DFT results

Calculations on BaB2ZrO6 in R-3 (+2% biaxial strain in the (0001) plane) with PET-MAD-S 1.6 (machine-learned potential) yield a volume of 13.3 Å³/atom. In experiments on unstrained BaB2ZrO6 (R3c), the volume is 13.07 Å³/atom (diffraction).
With MACE-MPA-0 (machine-learned potential), we obtain for Sc2AlN3 in P-3m1 a volume of 10.5 Å³/atom.
Calculations on InGaAl2P4 in P3m1 (P3m1 order with 10% unlike pairs) with GFN1-xTB (tight binding) yield a volume of 22.8 Å³/atom.
Calculations on Pu2C3-type yttrium sesquicarbide with PBEsol yield a volume of 13.5 Å³/atom.
With rev-vdW-DF2, we obtain for BN (boron nitride) in P-6m2 (+1.6% biaxial strain in the (0001) plane) a volume of 9.1 Å³/atom. In experiments on unstrained BN (F-43m), the volume is 5.91 Å³/atom (diffraction).
Calculations on ZnTe (zinc telluride) in P6222 with PBE+D3(BJ) yield a volume of 25.2 Å³/atom. In experiments on ZnTe (F-43m), the volume is 28.22 Å³/atom (diffraction).
Calculations on Ca2MoCrO6 in P4/mmm with PBE+U yield a volume of 12.1 Å³/atom.
Calculations on TaNbMo2C2 in P3m1 (P3m1 order with 30% unlike pairs) with PET-OMat-S (machine-learned potential) yield a volume of 13.3 Å³/atom.
Calculations on SnSiGe2 in Fmm2 (+1% biaxial strain in the (001) plane) with GFN1-xTB (tight binding) yield a volume of 26.8 Å³/atom.
Calculations on La4ZnAs4O in P-43m with SevenNet-l3i5+D3(BJ) (machine-learned potential) yield a volume of 24.7 Å³/atom.
With MACE-MPA-0 (machine-learned potential), we obtain for FeCo7 in Fmmm a volume of 11.1 Å³/atom.
Calculations on Hf2GeSiO8 in I-4 (+1.5% uniaxial strain along [100]) with PBEsol yield a volume of 10.0 Å³/atom.